HSE06 hybrid DFT gives Pt4ZnCuAl2 (space group No. 65) (remark: without LO-TO splitting) a top optical phonon of 315 cm-1. MACE-MPA-0 (machine-learned potential) gives La2AgSi (space group No. 225) a volume of 26.3 Å³/atom. r2SCAN meta-GGA predicts that ordered MgS0.5Te0.5 (space group No. 156) has a density of 3.106 g/cm³, a mean distance to the nearest neighbour of 2.540 Å, a lattice constant a of 4.291 Å, a lattice constant c of 6.982 Å and a mean distance from the Mg site to its 4 nearest neighbours of 2.633 Å. HSE06+D3(BJ) predicts that Hf4AsPTe4 (space group No. 12) has a density of states within about 0.4 eV of the Fermi level of 0.270 states/eV per atom. MACE-MPA-0 (machine-learned potential) predicts that ordered ScAs0.25Sb0.75 (space group No. 65) has a bulk modulus of 70 GPa. r2SCAN meta-GGA predicts that MgTe (space group F-43m) (-0.8% biaxial strain in the (001) plane) has a computed band gap of 3.11 eV. In experiments on unstrained MgTe (F-43m), the band gap is 3.6 eV. SOGGA11 predicts that ordered Sc2In0.5Al0.5 (space group No. 187) has a density of states within about 0.2 eV of the Fermi level of 1.414 states/eV per atom. r2SCAN meta-GGA gives Rb2NaAgTiS4 (space group No. 21) a volume of 28.6 Å³/atom. PET-MAD-S 1.6 (machine-learned potential) predicts that copper indium diselenide (space group No. 121) has a volume of 26.4 Å³/atom. As measured, CuInSe2 (I-42d) has a volume of 24.30 Å³/atom (293 K, diffraction). r2SCAN meta-GGA predicts that NiSi2 (space group Fm-3m) (+1.2% biaxial strain in the (111) plane) has a lattice constant a of 5.414 Å, a density of 4.810 g/cm³, a mean distance to the nearest neighbour of 2.327 Å, a shortest distance from Si to its first shell of neighbours of 2.327 Å, a longest distance from Si to its first shell of neighbours of 2.350 Å and a strain normal to the (111) plane of -0.750 %. Experimentally, unstrained NiSi2 (cubic, Fm-3m) has a density of 4.89 g/cm³. Experimentally, unstrained NiSi2 (fluorite, Fm-3m) has a = 5.395 Å. r2SCAN+rVV10 gives YSc2In3N6 (space group P3m1) a volume of 12.4 Å³/atom. DFT-LDA gives Ca2WSeO8 (space group No. 82) an energy of formation of -2.50 eV/atom.